- HfZrO4 (P21/m): PBEsol calculated energy band gap 4.16 eV
- NdRuO3 (No. 221): TPSS calculated energy band gap 0.00 eV
- tetragonal SrZrO3 (I4/mcm), -1.6% uniaxial strain along [001]: HSE06@PBE calculated energy band gap 5.53 eV
- CuSbF4 (R-3m): PBEsol+U calculated energy band gap 2.70 eV
- ordered Ga1.5Al0.5O3 (No. 146), biaxially strained by +2% in the (0001) plane: PBEsol calculated energy band gap 2.51 eV [measured: Ga1.5Al0.5O3 (alloy, monoclinic beta, C2/m): band gap = 5.15 eV (film, XPS energy loss onset)]
- LaAl2BO6 (No. 155): HSE06 calculated energy band gap 4.53 eV
- tetragonal PbTiO3 (No. 99): GW (G₀W₀@PBE) calculated energy band gap 3.28 eV
- W4TiCN4 (No. 156): PBE calculated energy band gap 0.00 eV